Calculated properties

DFT (PBEsol) run on Rb2CuRhF6 (space group Fm-3m) (remark: without LO-TO splitting) finished: highest-frequency Γ mode without LO–TO splitting = 455 cm-1
PET-OMat-S (machine-learned potential) run on Al3Cu2Pt (space group P-3m1) finished: lowest zone-centre optic mode frequency (negative when imaginary) = 56.88 cm-1
PET-OMat-S (machine-learned potential) run on PdFeAs (space group P4/nmm) finished: single-crystal elastic constant C44 = 3.43 GPa, Hill-averaged Poisson ratio = 0.442, polycrystalline P-wave velocity = 4.356 km/s, aggregate shear-wave velocity VS = 1.405 km/s, Debye temperature (elastic) = 196.5 K
TPSS run on PdTiSi (space group P4/nmm) (remark: doubtful: it includes the strain energy of another functional's geometry) finished: E_form = -0.49 eV per atom
DFT (PBEsol) run on RhCaP (space group P42/mmc) finished: index of refraction n for 193 nm light = 1.725, imaginary part of the refractive index at 193 nm = 1.451
HSE06+D3(BJ) run on TiSe2 (space group P63mc), +1.6% biaxial strain parallel to (0001) (remark: doubtful) finished: calculated E_gap = 0.29 eV [experimental value: unstrained TiSe2 (1T, normal state (1x1x1), P-3m1): band gap 0.07 eV (300 K, earlier equilibrium experiments)]
MVS run on Zn3InAlSe6 (space group R3), -1.5% biaxial strain in the (0001) plane finished: electron band mass = 0.23 mₑ
DFT (PBEsol) run on Al2MgSe4 (space group I-42m) finished: average volume per atom = 24.7 Å^3/atom
rev-vdW-DF2 run on CaTe (space group R-3m) (remark: doubtful) finished: electron band mass = 0.28 mₑ
AM05 run on Zn4AuAgZr2 (space group Amm2) (remark: doubtful: it includes the strain energy of another functional's geometry) finished: E_form = -0.29 eV per atom
DFT (PBEsol) run on FeCu2Co2Pt4 (space group Cm) finished: net spin moment = 0.89 μB/atom
WC run on AlCuS2 (space group Pmn21) finished: E_form = -0.77 eV per atom